Computed values

Formula & Symmetry & System & Method & Result & experiment \\
\hline
α-La2WO6 & - & (010) surface plane, t_film = 8.8 Å & BLYP & calculated direct band gap 3.212 eV & - \\
YVO3 & Pnma & (100) surface plane, t_film = 8.4 Å & PBEsol & calculated electronic band gap 0.00 eV & bulk YVO3 (perovskite, Pnma): band gap = 1.7 eV (single crystal, RIXS at O K edge) \\
AuSnAs & P1 & neutral antisite As on the Au sublattice, 36-atom supercell, referenced to the pure elements & r2SCAN & defect formation energy 1.19 eV & - \\
Ta4MoVC6 & C2/m & (110) surface plane, t_film = 8.8 Å & HSE06 & average DOS within approximately ±0.2 eV of the Fermi level 0.341 states/eV per atom & - \\